At the r2SCAN level, Li3Rh [Fm-3m] shows a cell volume per atom of 13.4 Å³ per atom.

At the r2SCAN level, Tl4GeO4 [I-4] shows a magnetic moment of 0.00 Bohr magnetons per atom.

According to r2SCAN+rVV10, CaMn2As2 [P-3m1] has a cell volume per atom of 21.2 Å³ per atom.

According to r2SCAN, HoPd2Ge2 [I4/mmm] (remark: 4f moments left out) has a magnetic moment of 0.00 Bohr magnetons per atom.

At the HSE06 level, LaIn3O6 [R-3] shows a theoretical band gap of 4.00 eV.

At the PBE0 level, CsSb(CO3)F2 [P1] shows a theoretical band gap of 6.28 eV.

According to r2SCAN, Mg2TiSiO6 [R-3] has a cell volume per atom of 9.5 Å³ per atom.

Measurements on SiC (F-43m) find a thermal conductivity of 490 W/(m K) (β (3C), single crystal, 300 K). At the PBEsol level, β-SiC (temperature: 300) shows a maximum directional κ_lat at T = 300 K from the phonon BTE with PBEsol force constants of 477.27 W m-1 K-1, a PBEsol-BTE mean phonon thermal conductivity at 300 K neglecting phonon-isotope scattering of 555.85 W m-1 K-1, a four-phonon scattering fraction for heat-carrying phonons at 300 K (BTE, PBEsol) of 2 %, a phonon mean free path at 50% cumulative lattice thermal conductivity at 300 K (BTE, PBEsol) of 531.4 nm, a phonon thermal conductivity in the a direction at 300 K from the BTE with PBEsol force constants of 477.27 W m-1 K-1 and a BTE-calculated LTC parallel to the b axis at 300 K using the PBEsol functional of 477.27 W m-1 K-1.

According to PBEsol, ThAl2 [P6/mmm] has a ρ(300 K) for 8 nm × 8 nm wire of 59.5 micro-ohm cm.

When Na3VO4 (cubic) is measured, the density is 2.722 g/cm³. According to r2SCAN, Na3VO4 [C2] has a calculated density of 2.71 g/cm³ and an atomisation energy per atom of 4.71 eV/atom.

According to r2SCAN, static, by perturbation theory, BaCa(CO3)2 [R32] has a static Kurtz–Perry effective NLO coefficient d_KP of 1.20 pm/V and a largest static nonlinear optical coefficient d for parallel polarisations of 1.75 pm/V.

According to r2SCAN+rVV10, KCaH3 [Pnma] has a cell volume per atom of 17.3 Å³ per atom.

At the r2SCAN+rVV10 level, K2CuGaP2 [Pnma] shows a calculated density of 3.26 g/cm³, an energy relative to competing phases of -3 meV atom⁻¹ and an atomisation energy per atom of 3.19 eV/atom.

According to r2SCAN, LaBeAlSi2 [P3m1] has a cell volume per atom of 20.6 Å³ per atom.

At the r2SCAN level, NbPt2Sn2 [R3m] shows a formation energy per atom of -0.34 eV/atom.

At the r2SCAN+rVV10 level, SiSeS [Pna21] shows a formation energy per atom of -0.59 eV/atom.

At the r2SCAN level, BaMgMo2O8 [P-3m1] shows a magnetic moment of 0.00 Bohr magnetons per atom.

Experiment gives TaP (I41md) a bulk modulus of 225 GPa (synchrotron XRD in a diamond anvil cell). At the PBEsol, Reuss's bound at 300 K level, TaP [I41md] shows a Reuss lower bound on the bulk modulus at T = 300 K from GGA-PBEsol of 213 GPa.

At the r2SCAN level, Zr2MoO4(PO4)2 [Pbcn] shows a static dielectric constant ε_0 of 9.4.

According to Boltzmann equation in PET-MAD, on a structure that the potential relaxed and DFT didn't, AlRhO3 [P63/mmc] (temperature: 300, grain: 20) has a coherence fraction κ_C/κ_L at 300 K (MLIP, BTE) of 0.0 %, a Γ_4ph/Γ_total of heat-carrying modes (300 K, BTE, ML potential) of 3 %, a Λ_50 at 300 K (phonon BTE, MLIP) of 97.5 nm and an average lattice thermal conductivity at 300 K for a grain size of 20 nm (BTE, machine-learning potential) of 15.65 W m-1 K-1.

According to r2SCAN+rVV10, Tl2MoO4 [C2/m] has a magnetic moment of 0.00 Bohr magnetons per atom.

According to r2SCAN+rVV10, NaBBr4 [I-42m] (remark: without LO-TO splitting) has a top zone-centre optical mode of 575 cm^-1.

At the r2SCAN+rVV10 level, ScB [P63/mmc] shows a cell volume per atom of 13.7 Å³ per atom.

At the PBEsol, harmonic level, SrGa2Ge2 [P-3m1] (at: A) shows a lowest zone-centre optic phonon wavenumber calculated with PBEsol (negative when imaginary) of 34 cm^-1, a highest Γ-point phonon frequency without LO-TO splitting (PBEsol) of 221 cm^-1, a PBEsol frequency of the softest cell-doubling mode (negative values denote imaginary modes) of -25 cm^-1, a PBEsol frequency of the most unstable phonon mode (negative, or 0 if no mode is unstable) of -25 cm^-1, a highest phonon frequency calculated with PBEsol of 221 cm^-1 and a lowest PBEsol phonon frequency at the A point (negative if imaginary) of -25 cm^-1.